Computed values

cubic TaVWRu (space group F-43m) by DFT (r2SCAN) → atomic volume 15.1 Å^3/atom
Sc6P5Cl (space group C2/m) by DFT (r2SCAN) → atomic volume 18.9 Å^3/atom
triclinic C6H7N2NaO6 (space group P-1) by r²SCAN+rVV10 → atomic volume 9.7 Å^3/atom [experimental value: volume = 10.24 Å³/atom (295 K, diffraction)]
rhombohedral MgTiF6 (space group R-3) by DFT (r2SCAN) → atomic volume 13.2 Å^3/atom
monoclinic LiPdCl4 (space group P2_1/c) by r²SCAN+rVV10 → atomic volume 20.9 Å^3/atom
tetragonal RbMnCoAs2 (space group I-4m2) by DFT (r2SCAN) → atomic volume 22.7 Å^3/atom
Cs3TlIn2I6 (space group C2/m) by r²SCAN+rVV10 → atomic volume 48.5 Å^3/atom
monoclinic FrGa3Cl8 (space group C2/m) by r²SCAN+rVV10 → atomic volume 31.4 Å^3/atom
tetragonal TiTaRh2 (space group P4/mmm) by DFT (r2SCAN) → atomic volume 15.2 Å^3/atom
orthorhombic LaCo2Ga3 (space group Cmcm) by DFT (r2SCAN) → atomic volume 16.8 Å^3/atom
Sc3Ag2Zn4 (space group C2/m) by DFT (r2SCAN) → atomic volume 17.8 Å^3/atom
orthorhombic VSnSb (space group Fddd) by DFT (r2SCAN) → atomic volume 20.3 Å^3/atom
orthorhombic RbAg2TaS4 (space group Ama2) by r²SCAN+rVV10 → atomic volume 27.1 Å^3/atom
orthorhombic Ca2Pd4Sb3 (space group Cmce) by DFT (r2SCAN) → atomic volume 21.0 Å^3/atom
KEuP4O12 (space group P21/c) by DFT (r2SCAN) → atomic volume 13.6 Å^3/atom [experimental value: volume = 13.45 Å³/atom (296 K, diffraction)]
KMgAlF6 (space group Imma) by DFT (r2SCAN) → atomic volume 13.6 Å^3/atom
TlAg2SnCl8 (space group P-1) by r²SCAN+rVV10 → atomic volume 25.8 Å^3/atom
monoclinic C18H18O (space group P2_1) by r²SCAN+rVV10 → atomic volume 9.0 Å^3/atom
rhombohedral UOICl (space group R3m) by r²SCAN+rVV10 → atomic volume 24.7 Å^3/atom
La4Zn7Ge6 (space group C2/m) by DFT (r2SCAN) → atomic volume 21.0 Å^3/atom
rhombohedral C12H25Cl3CuN4 (space group R3) by r²SCAN+rVV10 → atomic volume 8.5 Å^3/atom [experimental value: volume = 8.82 Å³/atom (293 K, diffraction)]
hexagonal W2Co3P (space group P6_3/mmc) by DFT (r2SCAN) → atomic volume 11.6 Å^3/atom
tetragonal La2MgPd3P4 (space group P-4m2) by DFT (r2SCAN) → atomic volume 18.6 Å^3/atom
cubic Cs2TlCrI6 (space group Fm-3m) by r²SCAN+U+rVV10 → atomic volume 42.8 Å^3/atom
hexagonal Sc3NiPd2Al3 (space group P-62m) by DFT (r2SCAN) → atomic volume 16.9 Å^3/atom
ZnBrF (space group P21/c) by r²SCAN+rVV10 → atomic volume 23.6 Å^3/atom
monoclinic BaAgSbSe3 (space group P2_1/m) by r²SCAN+rVV10 → atomic volume 27.6 Å^3/atom
VFe4Ir (space group F-43m) by DFT (r2SCAN) → atomic volume 12.6 Å^3/atom
CoRh5Ir6 (space group Immm) by DFT (r2SCAN) → atomic volume 13.8 Å^3/atom
rhombohedral Y8AgGe3Te4 (space group R-3m) by r²SCAN+rVV10 → atomic volume 27.4 Å^3/atom
Mg2GaAs (space group Cm) by DFT (r2SCAN) → atomic volume 21.7 Å^3/atom
hexagonal YAl3 (space group P6_3/mmc) by DFT (r2SCAN) → atomic volume 19.2 Å^3/atom